Computed values

With DFT-r2SCAN, we obtain for HfTi3Si4 (space group Pm) (+2% biaxial strain in the (001) plane) a mean atomic volume of 15.7 Å^3/atom.
Calculations on AuCuSn2 (space group R-3) with PW91 yield a mean atomic volume of 22.0 Å^3/atom.
With DFT-PBEsol, we obtain for ordered Sn₀.₅Ge₀.₅ (space group C2/m) (+1.5% biaxial strain in the (001) plane) a mean atomic volume of 23.0 Å^3/atom.
With MACE-MPA-0 (machine-learned potential), we obtain for NiIr₂CoSi₄ (space group Pm) a mean atomic volume of 13.3 Å^3/atom.
With DFT-PBEsol, we obtain for Ta3Co3Ge2Si (space group P-6) a mean atomic volume of 13.5 Å^3/atom.
Calculations on AsTaO₄ (space group Cmmm) with MACE-MPA-0+D3(BJ) (machine-learned potential) yield a mean atomic volume of 12.3 Å^3/atom.
With DFT-PBE, we obtain for ScNbO4 (space group P-4m2) a mean atomic volume of 10.8 Å^3/atom.
With WC, we obtain for CdZn3Te4 (space group Cm) (-1.5% biaxial strain in the (001) plane) a mean atomic volume of 29.7 Å^3/atom.
With DFT-PBEsol, we obtain for ZnNaO₄ (space group P2/m) (-0.75% uniaxial strain along [010]) a mean atomic volume of 10.7 Å^3/atom.
With DFT-PBE, we obtain for L10 NiPd (space group P4/mmm) a mean atomic volume of 13.3 Å^3/atom.
Calculations on ordered TlGaS₀.₂₅Se₁.₇₅ (space group Pm) (+2% biaxial strain in the (001) plane) with rev-vdW-DF2 yield a mean atomic volume of 28.1 Å^3/atom.
Calculations on bct Si (space group I4/mmm) with DFT-PBEsol yield a mean atomic volume of 21.2 Å^3/atom. Experimentally, Si (Fd-3m) has a volume of 20.02 Å³/atom (diffraction).